CsCl-type ScAg was studied in PET-OMAD-S (machine-learned potential), where its volume equals 19.3 Å³ per atom. Experiment gives it a volume of 19.86 Å³/atom (diffraction).
Within PBEsol, PdAuSiSb (space group No. 156) is found to have a volume of 19.2 Å³ per atom.
Within PET-OMAD-S (machine-learned potential), full-Heusler LiIrGa2 (pressurized to 3 GPa) is found to have a volume of 13.3 Å³ per atom. Measurements on LiIrGa2 (Fm-3m) at ambient pressure find a volume of 13.53 Å³/atom (diffraction).
zinc blende gallium(III) antimonide was studied in PBE, where its volume equals 29.9 Å³ per atom.
rock salt rubidium fluoride (space group No. 225) was studied in PBE, where its volume equals 23.7 Å³ per atom. In the lab, RbF (Fm-3m) shows a volume of 22.43 Å³/atom (diffraction).
Within PBEsol, D022 NbAl3 (space group I4/mmm) (-1% uniaxial strain along [110]) is found to have a volume of 15.5 Å³ per atom.
CaCd2Sb2 (space group No. 164) was studied in PET-OMAD-S (machine-learned potential), where its volume equals 27.8 Å³ per atom. In experiments on it, the volume is 28.44 Å³/atom (diffraction).
Within LDA, Li2PtGa (space group F-43m) is found to have a volume of 13.1 Å³ per atom. In experiments on Li2PtGa (F-43m), the volume is 13.97 Å³/atom (diffraction).
Within PBE+D4, fcc Ca (space group Fm-3m) (+2% biaxial strain in the (111) plane) is found to have a volume of 42.5 Å³ per atom. In experiments on unstrained Ca (Fm-3m), the volume is 43.93 Å³/atom (298 K, diffraction).
CaAl2Si2 (space group No. 164) was studied in PET-OMAD-S (machine-learned potential), where its volume equals 20.6 Å³ per atom. When it is measured, the volume is 21.11 Å³/atom (diffraction).
Within PBEsol, CsBrF6 (space group R-3) is found to have a volume of 18.1 Å³ per atom. Experiment gives it a volume of 17.48 Å³/atom (diffraction).
Within TPSS, GaAl2N3 (space group No. 156) is found to have a volume of 10.9 Å³ per atom.